C54 TiSi2 (Fddd), +1.5% uniaxial strain along [100]
functional: optB88-vdW
density of states within about 0.2 eV of the Fermi level: 0.367 states/eV per atom
energy relative to the unstrained cell: 2.252 meV/atom
uniaxial stress, positive in tension: 3.451 GPa

rhombohedral Bi1 Ga1 N2 (R-3m, #166)
functional: optB88-vdW
density of states within about 0.2 eV of the Fermi level: 0.064 states/eV per atom
shear modulus (Hill average): 44.63 GPa
Young's modulus (Hill average): 120.9 GPa
elastic constant C11: 199.6 GPa
elastic constant C12: 116.5 GPa
elastic constant C13: 87.36 GPa

wurtzite CdSe (P63mc, #186)
functional: Stillinger-Weber (force field)
remark: without LO-TO splitting
highest zone-center phonon frequency: 260 cm⁻¹

SnGeSi2O8 (Pm)
functional: GGA-PBEsol
mean electron effective mass: 0.33 electron masses

tetragonal Cu2 Se2 Tl1 (I4/mmm, #139)
functional: GGA-PBEsol
volume: 20 Å³ per atom

trigonal Cd1 Hg1 Te3 Zn1 (P3m1, #156), +1.6% uniaxial strain along [11-20]
functional: Stillinger-Weber (force field)
energy relative to the unstrained cell: 1.377 meV/atom
uniaxial stress, positive in tension: 0.861 GPa

cubic Ca1 Mo1 O6 Pb2 (Fm-3m, #225)
functional: SevenNet-0 (machine-learned potential)
volume: 15 Å³ per atom

monoclinic Co8 Ge1 Si3 (Pm, #6), spins alternating (010) planes
functional: GGA-PBE
density of states within about 0.4 eV of the Fermi level: 1.082 states/eV per atom
largest spin moment on one atom: 0.001 μB
energy relative to the ferromagnetic start: 7.37 meV per Co atom

rhombohedral Al3 In1 O8 Zn2 (R-3m, #166)
functional: SCAN
hole mass (harmonic mean over directions): 1.759 m_e

rhombohedral Al1 O3 Y1 (R32, #155)
functional: r²SCAN
remark: doubtful: it includes the strain energy of another functional's geometry
formation energy: -3.4 eV per atom
experiment: Al1 O3 Y1 (perovskite, Pnma): formation enthalpy = -1813.4 kJ/mol, or -3.7589 eV/atom (298 K)

orthorhombic Hf3 N4 Zr1 (Cmmm, #65), -1% biaxial strain in the (001) plane
functional: GGA-PBE
volume: 12 Å³ per atom

cinnabar CdTe (P3121), on the lattice of HgTe
functional: PET-MAD-S 1.6 (machine-learned potential)
remark: doubtful
shear modulus (Hill average): 15.08 GPa
Young's modulus (Hill average): 39.38 GPa
elastic constant C11: 50.74 GPa
elastic constant C12: 19.46 GPa
elastic constant C13: 27.43 GPa
elastic constant C33: 55.83 GPa
experiment: unstrained CdTe (F-43m): shear modulus = 14.2 GPa; unstrained CdTe (zincblende, F-43m): Young's modulus = 37 GPa

tetragonal Ge1 Hf1 O8 Si1 Ti1 (I-4m2, #119)
functional: GGA-PBEsol
lattice constant a: 6.489 Å
lattice constant c: 6.172 Å
density: 5.815 g/cm³
mean distance to the nearest neighbour: 1.775 Å
shortest distance from Ti to its first shell of neighbours: 1.785 Å
longest distance from Ti to its first shell of neighbours: 1.785 Å

PbWO5 (Pm), on the lattice of HfWO5
functional: PBE0
theoretical smallest direct gap: 3.720 eV

tetragonal Ba1 Ca2 O1 Pb1 (P4/mmm, #123)
functional: GGA-PBE
lattice constant a: 5.035 Å
lattice constant c: 5.356 Å
density: 5.390 g/cm³
mean distance to the nearest neighbour: 2.758 Å

HfPtSi2 (Pmn21), -1.5% biaxial strain in the (100) plane
functional: GGA-PBE
volume: 15 Å³ per atom

rhombohedral Br3 Cl3 K2 Mo1 (R3m, #160)
functional: GGA-PBE
lattice constant a: 7.348 Å
lattice constant c: 17.80 Å
density: 3.113 g/cm³
mean distance to the nearest neighbour: 2.721 Å

cubic C4 Hf3 W1 (Pm-3m, #221), on the lattice of Nb3WC4
functional: GGA-PBEsol
mean distance to the nearest neighbour: 2.209 Å
mean distance from the Hf site to its 6 nearest neighbours: 2.209 Å

InAlN2 (R3m)
functional: PET-OMat-S (machine-learned potential)
formation energy: -0.6 eV per atom

tetragonal O4 Ti1 Zr1 (I-4m2, #119)
functional: GGA-PBE
theoretical smallest direct gap: 2.501 eV
experiment: O4 Ti1 Zr1 (alloy, Pbcn): band gap = 3.65 eV (diffuse reflectance at room temperature)

trigonal Hf1 N6 Nb5 (P-31m, #162)
functional: LDA
density of states within about 0.4 eV of the Fermi level: 0.364 states/eV per atom

Ruddlesden–Popper Li2La2Ti3O10, at 8 GPa
functional: GGA-PBEsol
change in volume: -6.462 %

orthorhombic Ni1 Pd1 Pt2 (Pmmm, #47), -2.4% uniaxial strain along [010]
functional: GGA-PBE
density of states within about 0.2 eV of the Fermi level: 1.547 states/eV per atom
mean Fermi velocity: 2.714 10⁵ m/s
spin polarisation near the Fermi level: -33.91 %
largest spin moment on one atom: 0.844 μB
energy relative to the unstrained cell: 3.011 meV/atom
uniaxial stress, positive in tension: -2.525 GPa

InAl2N2As (I-4m2)
functional: PET-OMAD-S (machine-learned potential)
elastic constant C44: 69.90 GPa
Poisson's ratio (Hill average): 0.330
Vickers hardness (empirical estimate): 6.821 GPa
longitudinal speed of sound in a polycrystal: 6.077 km/s
transverse speed of sound in a polycrystal: 3.063 km/s
elastic Debye temperature: 409.1 K

hexagonal Al1 C6 Ta8 Ti1 (P-6m2, #187)
functional: PW91
remark: doubtful: it includes the strain energy of another functional's geometry
formation energy: -0.6 eV per atom

Sb2 Se1 Te2, 2D sheet
functional: GGA-PBEsol
remark: doubtful
electron affinity: 4.7 eV

HfW7N8 (Cmmm)
functional: r²SCAN
density: 15.49 g/cm³
mean distance to the nearest neighbour: 2.105 Å
lattice constant a: 6.600 Å
lattice constant b: 17.86 Å
lattice constant c: 2.868 Å
mean distance from the W site to its 6 nearest neighbours: 2.221 Å

Cl1 Na1
functional: PET-OMat-S+D3(BJ) (machine-learned potential)
volume: 22 Å³ per atom
experiment: volume = 22.42 Å³/atom (295 K, diffraction)

InSi2VO8 (I-4m2)
functional: GGA-PBE
hole mass (harmonic mean over directions): 2.292 m_e

hexagonal Ag1 Al3 (P-6m2, #187)
functional: LDA
density of states within about 0.2 eV of the Fermi level: 0.309 states/eV per atom
mean Fermi velocity: 10.75 10⁵ m/s

monoclinic Co2 Fe3 Pd5 (C2/m, #12)
functional: LDA
net magnetic moment: 1.4 μB per atom

tetragonal Ba2 O6 Ta1 Zr1 (P4/mmm, #123), -2% uniaxial strain along [100]
functional: RPBE
density of states within about 0.2 eV of the Fermi level: 0.197 states/eV per atom